First-principles data

Ti3Te2 (space group I4/mmm) / r²SCAN+rVV10 / calculated band-gap energy 0.00 eV
AlSiSe (space group R-3m) / r²SCAN+D4 / calculated band-gap energy 1.45 eV
TbFe2Ge2 (space group I4/mmm) / r2SCAN (remark: 4f levels left out) / calculated band-gap energy 0.00 eV
Ba2Ni5Si4 (space group C2/m) / r2SCAN / calculated band-gap energy 0.00 eV
TlAs (space group C2/m) / HSE06 / calculated band-gap energy 0.00 eV
La3GaOS5 (space group Pnma) / DD-r²SCANH with spin-orbit coupling / calculated band-gap energy 2.37 eV [experimental value: band gap = 2.3 eV (diffuse reflectance)]
PbBeGeO4 (space group Cm) / HSE06 / calculated band-gap energy 5.16 eV
α′-gallium(III) sulfide (space group Cc) / r2SCAN / calculated band-gap energy 2.33 eV [experimental value: optical gap = 3.44 eV (α, monoclinic)]
Al2(CN2)3 (space group R-3c) / HSEsol / calculated band-gap energy 4.17 eV
RbLaS4 (space group P4/nbm) / HSE06 / calculated band-gap energy 2.32 eV
GaAl3N4 (space group Pm) / an optimally tuned hybrid with spin-orbit coupling / calculated band-gap energy 5.58 eV [experimental value: Al0.75Ga0.25N (alloy, wurtzite, P63mc): band gap = 5.25 eV (film, 300 K, deep-UV photoluminescence)]
Ru2Ge3 (space group P-4c2) / HSE06 / calculated band-gap energy 0.78 eV [experimental value: band gap = 0.34 eV (tetragonal (high-temperature), high-temperature phase, from resistivity, resistivity vs temperature)]
niobium oxide arsenate (space group C2/c) / HSE06 / calculated band-gap energy 4.01 eV
Cu2HgGeSe3S (space group Cm) / HSE06 / calculated band-gap energy 0.62 eV
CuGePS (space group R3m) / r²SCANh / calculated band-gap energy 0.60 eV
Ag2GaAlO4 (space group C2/m) / HSE06 / calculated band-gap energy 2.44 eV
orthorhombic barium metaplumbate / HSE06 / calculated band-gap energy 0.50 eV
Ca2RuH6 (space group Fm-3m) / HSE06 / calculated band-gap energy 3.91 eV
Ga2C4As2N2H16Se7 (space group C2/c) / HSE06 / calculated band-gap energy 3.01 eV
CeHf3O8 (space group P1) / r2SCAN / calculated band-gap energy 2.20 eV
cesium dihydrogen phosphite (space group P21/c) / an optimally tuned hybrid with spin-orbit coupling / calculated band-gap energy 10.06 eV
copper metavanadate (space group P-1) / r²SCANh / calculated band-gap energy 2.77 eV
Na2UTeO7 (space group Ama2) / HSE06 / calculated band-gap energy 3.87 eV
K2CdO2 (space group Pbcn) / DD-r²SCANH with spin-orbit coupling / calculated band-gap energy 4.06 eV
ZrSnSe4 (space group P-3m1) / HSE06 / calculated band-gap energy 1.05 eV
Dy2CO (space group R-3m) / HSE06 (remark: 4f levels left out) / calculated band-gap energy 0.17 eV
beta-potassium silanide (space group Pnma) / HSE06 / calculated band-gap energy 3.30 eV
KAlTe2 (space group I4/mcm) / HSE06 / calculated band-gap energy 2.51 eV
MgZnS2 (space group Pna21) / HSEsol / calculated band-gap energy 3.94 eV
silicon diselenide (space group I-42d) / HSE06 / calculated band-gap energy 3.40 eV [experimental value: SiSe2 (phase not stated): band gap = 2.4 eV]
Ag3AuO2 (space group R-3m) / HSE06 / calculated band-gap energy 1.57 eV
Ge3Ir2Te3 (space group R-3) / HSE06 / calculated band-gap energy 1.25 eV